Computed values

compound, symmetry, functional, result, measured
BaSr2Ga4, Immm, r2SCAN, unscreened plasma energy of free electrons 2.47 eV; least unscreened plasma energy over polarisations 1.95 eV; lowest plasmon 10.54 eV; plasmonic quality −ε1/ε2 at 633 nm 0.01; sunlight absorbed by an opaque piece 54 %; daylight through a 10 nm film 37 %, -
FePt3, P63/mmc, r2SCAN, energy of formation -0.25 eV/atom, FePt3 (Pm-3m): formation enthalpy -82.6 kJ/mol (give or take 0.024)
Y4Cu6MnS10, P-1, r2SCAN, largest spin moment within a sphere 4.29 μB, -
BaAu2Ge, I-4m2, r2SCAN, volume 26.8 Å³/atom, -
BiN2F3, P21/m, r2SCAN+rVV10, bulk modulus 12 GPa, -
Cr2Al, I4/mmm, r2SCAN, calculated band gap 0.00 eV, -
NiV3O8, C2, r2SCAN+U shifted to the HSE06 gap, refractive index at 589 nm (along b) 2.03; refractive index at 589 nm (at 22° from c) 2.03; refractive index at 589 nm (at 19° from a) 2.11, -
Sr5InS6, C2/m, r2SCAN+rVV10 shifted to the HSE06 gap, calculated onset above band gap 0.08 eV; onset of direct absorption at 10 per μm 0.82 eV; direct absorption at 589 nm 0.52 per μm; efficiency of an ideal solar cell 0.5 μm thick by direct absorption 6.0 %, -
Rh4Pt4Sb, I4/mmm, r2SCAN, unscreened plasma energy of free electrons 5.71 eV; least unscreened plasma energy over polarisations 5.55 eV; plasmonic quality −ε1/ε2 at 633 nm 0.51; sunlight absorbed by an opaque piece 27 %; daylight through a 10 nm film 16 %; width of hyperbolic range 0.00 eV, -
C2H3MnN9O, P21/c, HSE06, calculated least direct gap 4.49 eV, -
Zr3GeC, Cmcm, r2SCAN, absorption of a small sphere in water (400 to 700 nm) 14 μm²/μm³; absorption of a small sphere in water (700 to 1350 nm) 6.8 μm²/μm³, -
Sc3Zr4Al, Immm, r2SCAN, plasma frequency 2.86 eV; rms Fermi velocity 3.01 ×10⁵ m/s; resistivity times mean free path 19.5 ×10⁻¹⁶ Ω m²; lowest plasma frequency 2.06 eV; highest plasma frequency 3.91 eV; resistivity times mean free path along best axis 11.2 ×10⁻¹⁶ Ω m², -
SrPdAlSi2, I-4m2, r2SCAN, bulk modulus 94 GPa, -
Ba3FeUS6, R-3c, r2SCAN+rVV10, "sizes of spin moments (with spin-orbit coupling, Fe) 3.49 μB; sizes of spin moments (with spin-orbit coupling, U) 1.78 μB", -
Zr2SnC MAX phase, -, r2SCAN, interband ε2 (0.5 eV) 22; interband ε2 (0.75 eV) 29; interband ε2 (1 eV) 23; interband ε2 (1.25 eV) 17; interband ε2 (1.5 eV) 17; interband ε2 (2 eV) 16, -
Cs2TlCd2Br7, I4/mmm, r2SCAN+rVV10, field gradient Vzz (Cd) -2.56 ×10²¹ V/m²; field gradient's asymmetry (Cd) 0.00, -
Ca2UPuN4, P2/m, r2SCAN, mean Bader charge (Ca) 1.44 e; mean Bader charge (U) 2.26 e; mean Bader charge (Pu) 1.83 e; mean Bader charge (N) -1.75 e, -
Cs2NbI4Br2, I4/mmm, r2SCAN+rVV10, electron mass (in the ab plane) 2.0 m_e; electron mass (along c) 1.3 m_e, -
Ba7ZnBi2O2, I4/mmm, r2SCAN+rVV10, volume 34.7 Å³/atom, -
RhRuO4, I41md, r2SCAN, mean interband ε2 from 800 to 2500 nm 19, -
ZrTa2, Fd-3m, r2SCAN, interband ε2 (0.5 eV) 83; interband ε2 (0.75 eV) 27; interband ε2 (1 eV) 32; interband ε2 (1.25 eV) 32; interband ε2 (1.5 eV) 26; interband ε2 (2 eV) 25, -
FeCoPt2, Cmmm, r2SCAN, states at Fermi level with spin-orbit coupling 0.62 per eV per atom; cohesive energy with spin-orbit coupling 5.13 eV/atom, -
LaHfNbO6, P-31c, r2SCAN, volume 14.3 Å³/atom, -
ScRh3B2, P6/mmm, r2SCAN, shear modulus 112 GPa; Young's modulus 289 GPa; Poisson ratio 0.29; density 8.28 g/cm³; hydrostatic bulk modulus 233 GPa; universal anisotropy index 0.06, -
Sr2MgMoO6 double perovskite, P21/c, r2SCAN, nearest neighbours (Mo–O) 1.91 Å; nearest neighbours (Mg–O) 2.06 Å; nearest neighbours (Sr–O) 2.55 Å, -
Rb2IrAgH6, P-3m1, r2SCAN shifted to the HSE06 gap, refractive index at long wavelengths 1.87; electronic permittivity 3.49; refractive index at 589 nm 1.92; birefringence at long wavelengths 0.186; birefringence at 589 nm 0.227; Abbe number 21, -
CsPuBS4, P-1, r2SCAN shifted to the HSE06 gap, refractive index at 589 nm (at 31° from b) 2.02; refractive index at 589 nm (at 52° from a) 2.51; refractive index at 589 nm (at 21° from c) 2.52, -
VMnCoRu, F-43m, r2SCAN, site moments (V) -0.12 μB; site moments (Mn) 3.52 μB; site moments (Co) 1.46 μB; site moments (Ru) 0.27 μB, -
ZnO, I4cm, r2SCAN, energy above hull 94 meV/atom; cohesive energy 3.70 eV/atom; density 5.11 g/cm³, "ZnO (P63mc): cohesive energy 174 kcal/mol, or 3.77 eV per atom (four-coordinate structure); ZnO (hexagonal, P63mc): density 5606 kg/m³, or 5.606 g/cm³ (293 K)"
LiRaB3S6, Cc, r2SCAN, "electrons per atom (filled shells, B 2p) 2.3; electrons per atom (filled shells, S 3p) 4.6; band centre from the valence band top (filled shells, S 3p) -2.21 eV", -
Ti2RhPtCu2Al2, P-4m2, r2SCAN, energy of formation -0.72 eV/atom, -
V2CoPt6, Fmmm, r2SCAN, plasma frequency 3.83 eV; rms Fermi velocity 3.35 ×10⁵ m/s; resistivity times mean free path 13.3 ×10⁻¹⁶ Ω m²; lowest plasma frequency 2.33 eV; highest plasma frequency 4.49 eV; resistivity times mean free path along best axis 10.2 ×10⁻¹⁶ Ω m², -